DFT results

formula	symmetry	system	functional	result	expt.
tetragonal Ba2CaF6	I4/mmm, no. 139	-	HSEsol	calculated minimum direct band gap 8.191 eV	-
orthorhombic SrO2	Pnma, no. 62	ε_biax = +1% in the (010) plane	HSE06 hybrid DFT	calculated minimum direct band gap 4.791 eV	-
monoclinic K2Ti4O9	C2/m, no. 12	+2.4% uniaxial deformation along [010], cell otherwise fixed	HSE06 hybrid DFT	calculated minimum direct band gap 4.913 eV; total energy per atom referenced to zero strain 5.018 meV per atom; applied uniaxial stress (σ > 0 for tension) 4.876 GPa	unstrained K2Ti4O9 (C2/m): band gap 3.54 eV (optical absorption edge)
monoclinic LuSbO4	P2/c, no. 13	cell parameters taken from LuBiO4	HSE06 hybrid DFT	calculated minimum direct band gap 3.420 eV	-
tetragonal Li4OBr2	I4/mmm, no. 139	ε_biax = +2% in the (110) plane	HSE06 hybrid DFT	calculated minimum direct band gap 6.031 eV; hole eff. mass (directional harmonic avg.) 2.060 m_0	-
trigonal GeSi5	P-3m1, no. 164	under uniaxial strain of +1% in the [0001] direction	HSE06@PBE	calculated minimum direct band gap 1.788 eV	-
monoclinic Hf3Si3N8	C2, no. 5	-	GW (G₀W₀@r²SCAN)	calculated minimum direct band gap 2.925 eV	-
C4H8N2O2Se	P-1	-3% uniaxial strain along [010]	r²SCAN+rVV10	calculated minimum direct band gap 2.619 eV	-
CdMgS2	I-42d	on the lattice of PbMgS2	HSE06 hybrid DFT	calculated minimum direct band gap 2.488 eV; hole eff. mass (directional harmonic avg.) 0.603 m_0	-
cubic CrAl	Fd-3m, no. 227	ε_biax = +1.5% in the (110) plane	evGW0@r²SCAN	calculated minimum direct band gap 1.056 eV	-
tetragonal β-Bi2O3	-	ε_biax = -1% in the (001) plane	HSE06 hybrid DFT	calculated minimum direct band gap 2.627 eV	unstrained Bi2O3 (β, tetragonal, P-421c): band gap 2.58 eV
AlOCl	-	sheet, cell parameters taken from VOCl	r2SCAN meta-GGA	calculated minimum direct band gap 6.410 eV	-
monoclinic ZrMo2O8	C2/m, no. 12	-	r2SCAN meta-GGA	calculated minimum direct band gap 3.459 eV	-
trigonal HfSn2SSe5	P3m1, no. 156	under uniaxial strain of +1.5% in the [1-100] direction	HSE06+D3	calculated minimum direct band gap 1.728 eV; total energy per atom referenced to zero strain 1.911 meV per atom; applied uniaxial stress (σ > 0 for tension) 1.604 GPa	-
tetragonal Ba4Zr3Se10	I4/mmm, no. 139	-	evGW@r²SCAN	calculated minimum direct band gap 1.256 eV	-
CdMgSeTe	Pmn21	on the lattice of HgMgSeTe	HSE06 hybrid DFT	calculated minimum direct band gap 1.967 eV; hole eff. mass (directional harmonic avg.) 0.491 m_0	-
Ca2HfTiO6	I4/m	-	PBE0	calculated minimum direct band gap 5.354 eV	-
orthorhombic Ag2CaSiS4	Pmn21, no. 31	-	HSE06 hybrid DFT	calculated minimum direct band gap 3.268 eV	-
K2TeBrCl5	I4mm	-	HSE06 hybrid DFT	calculated minimum direct band gap 3.425 eV	-
HP1-SiS2	P21/c	-3.6% uniaxial strain along [001]	PBEsol0	calculated minimum direct band gap 5.149 eV	-
trigonal BaYO6I	P312, no. 149	-	r²SCAN+SOC	calculated minimum direct band gap 2.885 eV	-
tetragonal BeMg4Se5	I-4, no. 82	-	DD-r²SCANH	calculated minimum direct band gap 4.510 eV	-
tetragonal Mg2CdZnSe4	I-42m, no. 121	-	HSE06 hybrid DFT	calculated minimum direct band gap 2.688 eV	-
rhombohedral AlB6N7	R3, no. 146	-	r²SCANh	calculated minimum direct band gap 5.359 eV	-
trigonal Pb5MgSeTe5	P3m1, no. 156	-	HSE06 hybrid DFT	calculated minimum direct band gap 1.104 eV; hole eff. mass (directional harmonic avg.) 0.143 m_0	-
tetragonal Rb2MgGeS4	I-42m, no. 121	-	B1WC	calculated minimum direct band gap 4.165 eV	-
monoclinic PbZrSi2O7	C2, no. 5	cell parameters taken from CaZrSi2O7	HSE06 hybrid DFT	calculated minimum direct band gap 5.001 eV	-
orthorhombic InOBr	Pmmn, no. 59	cell parameters taken from TlOBr	SCAN	calculated minimum direct band gap 2.516 eV	-
tetragonal CsHBr2	I4/mcm, no. 140	cell parameters taken from TlHBr2	r2SCAN meta-GGA	calculated minimum direct band gap 5.750 eV	-
ZnSiP2	Pna21	+1.5% uniaxial strain along [100], other dimensions held	HSE06 hybrid DFT	calculated minimum direct band gap 2.437 eV; median of the energy distribution of optical transitions 5.479 eV; total energy per atom referenced to zero strain 2.305 meV per atom; applied uniaxial stress (σ > 0 for tension) 2.589 GPa	unstrained ZnSiP2 (I-42d): smallest direct gap 3.03 eV (80 K, thermoreflection)
orthorhombic CO2	Pbcn, no. 60	at a pressure of 4 GPa	r²SCAN+D4	calculated minimum direct band gap 7.505 eV	-
BeMgO2	I-42d	-	RS-DDH	calculated minimum direct band gap 7.872 eV	-